{"compound": "SnSiO3", "space_group": "R-3", "method": "HSE06+D3", "computed E_gap [eV]": 2.01}
{"compound": "Pr2IrZn", "space_group": "P21/m", "method": "r²SCAN", "remark": "4f moments left out", "magnetic moment per atom [Bohr magnetons per atom]": 0.00}
{"compound": "CaGa2(20-23)", "space_group": "P63/mmc, hexagonal", "method": "r²SCAN+rVV10", "surface energy γ [J/m2]": 1.19}
{"compound": "As4GeHg2Sn", "space_group": "I-4, tetragonal", "method": "r²SCAN+rVV10", "mass density [g/cc]": 6.98, "signed distance to the hull of all other phases (positive above) [meV/atom]": 38, "crystal binding energy relative to isolated atoms [eV/atom]": 2.67, "Fermi-level density of states [per eV per atom]": 0.00}
{"compound": "B2CTh", "space_group": "P6/mmm, hexagonal", "system": "NM calculation", "method": "r²SCAN", "atomic volume [Å³ per atom]": 12.5}
{"compound": "ClPSr2", "space_group": "R-3m, rhombohedral", "system": "temperature: 300, mass of: Sr, mass: 40.1", "method": "Boltzmann equation in r²SCAN+rVV10, with Sr's mass set to 40.1", "relative coherence contribution to the lattice thermal conductivity at 300 K (BTE, r2SCAN, one element's mass changed) [%]": 3.71, "four-phonon contribution to the total scattering rate of heat-carrying phonons at 300 K with one element's mass modified (BTE, r2SCAN) [%]": 23.7, "mean free path above which phonons carry half of the heat at 300 K (Boltzmann transport equation, r²SCAN, altered mass for one element) [nm]": 9.8, "κ_L along a at 300 K (BTE, r2SCAN, one element's mass modified) [W/m·K]": 3.46, "r2SCAN lattice thermal conductivity κ_lat in the b direction at 300 K from the Boltzmann transport equation with one element's mass altered [W/m·K]": 3.46, "lattice thermal conductivity along the c axis at 300 K (BTE, r2SCAN, one element's mass modified) [W/m·K]": 2.20}
{"compound": "melilite-type Ge2OS6Sr2Zn", "method": "r²SCAN+rVV10", "mass density [g/cc]": 3.62, "signed distance to the hull of all other phases (positive above) [meV/atom]": -40, "crystal binding energy relative to isolated atoms [eV/atom]": 4.38, "lab value": "density = 3.588 g/cm³ (tetragonal, X-ray density)"}
{"compound": "Zn4TeSe3", "space_group": "I-42m", "method": "r²SCAN+rVV10", "computed E_gap [eV]": 1.74}
{"compound": "Cu2GaLa2", "space_group": "Immm, orthorhombic", "method": "r²SCAN", "mass density [g/cc]": 7.18, "signed distance to the hull of all other phases (positive above) [meV/atom]": 48, "crystal binding energy relative to isolated atoms [eV/atom]": 4.04, "Fermi-level density of states [per eV per atom]": 0.95}
{"compound": "Cl6Li2Te", "space_group": "P-31m, trigonal", "method": "r²SCAN+rVV10, averaged at 300 K", "mean hole effective mass m_h* [m_0]": 1.44}
{"compound": "stannite Cu2MnS4Sn", "method": "r²SCAN", "magnetic moment per atom [Bohr magnetons per atom]": 0.00, "lab value": "saturation moment per atom = 0.5875 μB (in a saturating field, 1.4 K, vibrating-sample magnetometry)"}
{"compound": "CoNiY", "space_group": "Imma, orthorhombic", "method": "r²SCAN", "mass density [g/cc]": 7.46, "signed distance to the hull of all other phases (positive above) [meV/atom]": 60, "crystal binding energy relative to isolated atoms [eV/atom]": 4.71, "Fermi-level density of states [per eV per atom]": 0.71}